Computed values

PBEsol predicts that Ba$_2$O$_6$PbZr (Fm$\bar{3}$m) (biaxially strained by +1% in the (111) plane) has a strain-induced change in total energy of 2.146 meV per atom and a mean in-plane stress (negative in compression) of 2.499 GPa.
PBEsol predicts that CrN$_3$Ta$_2$ (P$\bar{6}$2m) (at 12 GPa) has an a of 4.996 Å, a lattice constant c of 2.847 Å, a volumetric mass density of 12.30 g/cm³, a ⟨d$_{NN}$⟩ of 1.957 Å, a minimum distance from Cr to its nearest neighbors of 1.875 Å and a d$_{max}$ from Cr to its first coordination shell of 1.875 Å.
PBE+U predicts that Tl2CrV3O8 (C2/m) has a formation energy per atom of -1.97 eV atom⁻¹.
SevenNet-0 (machine-learned potential) predicts that Si$_2$VW (Pmc2$_1$) has a V/N of 13.8 A^3/atom.
PBEsol predicts that MoN$_2$Ti (P$\bar{6}$) (biaxially strained by +0.8% in the (0001) plane) has a theoretical band gap E$_g$ of 0.00 eV.
PBE+D3(BJ) predicts that Mo2SSe2Te (P3m1) (at 6 GPa) has a softest optical mode frequency at q = 0 (negative if unstable) of 46.87 cm-1.
PBE gives CoFe$_3$Ni$_8$ (P2/m) (uniaxial [001] strain of +0.75%) an a of 5.032 Å, a lattice parameter b of 3.511 Å, a lattice constant c of 7.965 Å, a volumetric mass density of 8.641 g/cm³, a ⟨d$_{NN}$⟩ of 2.492 Å and a minimum distance from Fe to its nearest neighbors of 2.479 Å.
LDA gives InSb (under uniaxial strain of +1.6% in the [111] direction, other dimensions fixed) a strain-induced change in total energy of 2.257 meV per atom and a stress along the uniaxial loading direction (positive for tension) of 1.319 GPa.
PET-OMAD-S (machine-learned potential) predicts that Ga3V3N8 (P-6) has a bulk elastic modulus of 157 GPa.
PET-OMat-S (machine-learned potential) predicts that Ge$_3$Mo$_{10}$Si$_3$ (Fmm2) has a Voigt–Reuss–Hill shear modulus of 105.4 GPa, an isotropic Young's modulus in the Voigt–Reuss–Hill (VRH) scheme of 272.0 GPa, a ν$_{VRH}$ of 0.291, a speed of sound (longitudinal, polycrystalline) of 6.365 km s⁻¹, a polycrystalline shear wave velocity of 3.458 km s⁻¹ and a Debye characteristic temperature from elastic data of 467.2 K.
GFN1-xTB (tight binding) predicts that C$_3$Si (P3m1) (strained +2.4% in shear between [0001] and [1$\bar{1}$00]) has a theoretical minimum direct band gap of 3.048 eV.
PBEsol predicts that LaMg$_2$ (P6$_3$/mmc) has a volumetric mass density of 3.902 g/cm³, a ⟨d$_{NN}$⟩ of 3.234 Å, an a of 3.275 Å, a lattice constant c of 17.19 Å and an average of the 12 shortest interatomic distances from the La site of 3.409 Å. In the lab, LaMg2 (Fd-3m) shows a density of 3.677 g/cm³.
GW (G₀W₀@PBE) predicts that PbF2 (Fm-3m) has a theoretical band gap E$_g$ of 6.45 eV. Measurements on it find a band gap of 5.0 eV (cubic).
r2SCAN gives ScPb2NbO6 (Pmm2) (+1.6% uniaxial strain along [010], other dimensions held) (remark: doubtful) a minimum distance from Nb to its nearest neighbors of 1.811 Å.
PBE gives Au$_2$InSb (P4/mmm) a V/N of 22.1 A^3/atom.
PBE predicts that Ga5As3Sb2 (Imm2) has a V/N of 26.1 A^3/atom.
PBEsol predicts that FeNbO4 (Cmmm) (+1% biaxial strain in the (001) plane) (remark: not the ground state) has a maximum local spin moment of 3.730 Bohr magnetons, a strain-induced change in total energy of 2.236 meV per atom and a mean in-plane stress (negative in compression) of 3.238 GPa.
PBE gives CuNaSn (P6$_3$/mmc) a theoretical band gap E$_g$ of 0.00 eV.
PBE+D3(BJ) predicts that MoNb$_2$Se$_8$W (Imm2) (biaxially strained by -1.5% in the (010) plane) has a d$_{max}$ from Nb to its first coordination shell of 2.572 Å and a (010) out-of-plane strain of 0.574 %.
PBEsol predicts that Al$_5$As$_2$P$_3$ (I$\bar{4}$m2) (-2.25% (110) biaxial strain, out-of-plane dimension fixed) (remark: without LO-TO splitting) has an ω$_{max}$(Γ) of 469 cm-1.
MACE-MPA-0 (machine-learned potential) gives Co$_2$Fe$_3$Mn (P$\bar{3}$m1) a V/N of 11.5 A^3/atom.
PBEsol gives KO$_6$ScZr$_2$ (Amm2) an electron effective mass of 1.57 m_e.
PBE gives AlN (Fm-3m) a V/N of 8.5 A^3/atom. Measurements on AlN (P63mc) find a volume of 10.43 Å³/atom (diffraction).
PBEsol predicts that GeSi$_3$TaTi (C222) (biaxially strained by -1.5% in the (010) plane) has an average DOS within approximately ±0.4 eV of the Fermi level of 0.286 states/eV per atom, a strain-induced change in total energy of 10.17 meV per atom and a mean in-plane stress (negative in compression) of -7.758 GPa.
r2SCAN predicts that Pb3S2Se (P-3m1) has a V/N of 27.6 A^3/atom.
PBEsol predicts that Hf2ZrNbO8 (Pmm2) has a volumetric mass density of 8.622 g/cm³, a ⟨d$_{NN}$⟩ of 2.057 Å, an a of 3.556 Å, a lattice parameter b of 3.556 Å, a lattice constant c of 10.19 Å and an average of the 4 shortest interatomic distances from the Nb site of 2.039 Å.
PBEsol gives Mn$_2$Th (P6$_3$/mmc) (AFM stacking of FM (11$\bar{2}$0) layers) an average DOS within approximately ±0.4 eV of the Fermi level of 1.505 states/eV per atom, a near-E$_F$ spin polarization of 2.65 %, a maximum local spin moment of 1.859 Bohr magnetons and an energy difference ΔE with respect to the ferromagnetically initialised state of 25.49 meV per Mn atom.
PBEsol predicts that C$_3$Ta$_2$Zr (P2/m) has a formation energy per atom of -0.79 eV atom⁻¹.
PBEsol predicts that C$_7$NbTa$_6$ (R$\bar{3}$m) (at 3 GPa) has an average DOS within approximately ±0.4 eV of the Fermi level of 0.310 states/eV per atom.
rev-vdW-DF2 predicts that TaCo6Ge6 (P6/mmm) has an average DOS within approximately ±0.4 eV of the Fermi level of 0.722 states/eV per atom.
GW (G₀W₀@PBEsol) predicts that BiHf$_2$KO$_6$ (Amm2) has a theoretical minimum direct band gap of 5.287 eV.
PBE predicts that InN (remark: doubtful) has a Voigt–Reuss–Hill shear modulus of 52.25 GPa, an isotropic Young's modulus in the Voigt–Reuss–Hill (VRH) scheme of 137.2 GPa, a stiffness matrix element C11 of 198.8 GPa, a stiffness matrix element C12 of 95.01 GPa, a stiffness matrix element C13 of 76.38 GPa and a stiffness matrix element C33 of 207.9 GPa. In experiments on it, the C12 is 104 GPa (298 K). In experiments on InN (P63mc), the C11 is 225 GPa (film, grazing-incidence inelastic x-ray scattering), the C13 is 108 GPa (film, grazing-incidence inelastic x-ray scattering) and the C33 is 265 GPa (film, grazing-incidence inelastic x-ray scattering).